Calculated properties

Crystal & Space group & System & Functional & Remark & Result & lab value \\
\hline
VTe5 & Cmcm & - & r2SCAN+rVV10 & - & net spin moment 0.00 Bohr magnetons per atom & - \\
Tl$_{3}$BSe$_{2}$S & P2$_{1}$/m, #11 & - & r2SCAN+rVV10 & - & shear modulus 7 GPa; Young's modulus 20 GPa & - \\
strontium tantalum oxide Sr$_{3}$Ta$_{2}$O$_{7}$ & I4/mmm, #139 & - & r²SCAN & - & energy width ΔE of the transparent range above the lowest plasmon resonance 0.32 eV; hyperbolic window width ΔE 0.60 eV; chroma C* 79; L* value 61; redness (a*) 44; colour coordinate b* 66 & - \\
chromium titanium niobium selenide CrTiNbSe$_{4}$ & Cm, #8 & - & r²SCAN & - & cell volume per atom 20.4 Å^3/atom & - \\
Ag$_{3}$PS$_{4}$ & Pmn2$_{1}$, #31 & - & HSE & - & calculated energy gap 2.21 eV & band gap = 2.43 eV (powder, diffuse reflectance) \\
NdAg3Te3(10-11) & R-3, rhombohedral & - & r²SCAN & - & surface energy 0.31 J/m2 & - \\
tetragonal TlS & I4/mcm, #140 & - & r2SCAN+rVV10 & - & crystal density 7.61 g/cm^3; energy above the lowest-energy combination of other phases -1 meV per atom; cohesive energy 3.04 eV per atom & density = 7.62 g/cm³ (tetragonal) \\
CuMg7O8 & P4/mmm & - & HSE & with a line 88% as strong at 397 cm⁻¹ & strongest IR-active phonon frequency from the HSE06 hybrid functional 425 cm^-1 & - \\
Ho$_{2}$Sn$_{2}$O$_{7}$ pyrochlore & - & - & r²SCAN & - & ion-clamped dielectric constant (r²SCAN) 4.02 & - \\
intermetallic Ti$_{3}$Nb$_{2}$Mo & P2$_{1}$/m, #11 & - & linear response in r2SCAN & - & λ$_{ep}$ (r2SCAN) 0.80 & - \\
zirconium silicide Zr$_{3}$Si & P4$_{2}$/n, #86 & (211) surface plane & r²SCAN & - & surface energy 1.97 J/m2 & - \\
thallium tantalum sulfide Tl$_{3}$TaS$_{4}$ & I$\bar{4}$3m, #217 & (100) surface plane & r²SCAN & - & surface energy 0.19 J/m2 & - \\
Ag$_{2}$In$_{2}$SeS$_{3}$ & C2, #5 & - & rev-vdW-DF2 & - & net spin moment 0.00 Bohr magnetons per atom & - \\
CuGaTeSe & Cc, #9 & - & r2SCANh & - & net spin moment 0.00 Bohr magnetons per atom & - \\
PbBeGeO$_{4}$ & Cm, #8 & - & r²SCAN & - & crystal density 6.18 g/cm^3; energy above the lowest-energy combination of other phases 19 meV per atom; cohesive energy 5.13 eV per atom & - \\
BaCuSF & P4/nmm & - & a photodiode's simulation (drift-diffusion, with HSE06's gap and AMSET on r2SCAN's bands) & - & photodiode cut-off frequency 2.00 GHz; bandwidth-efficiency product (BEP) 2.00 GHz; saturation photocurrent per unit area 167.4 A/cm²; QE at 248 nm 100 % & - \\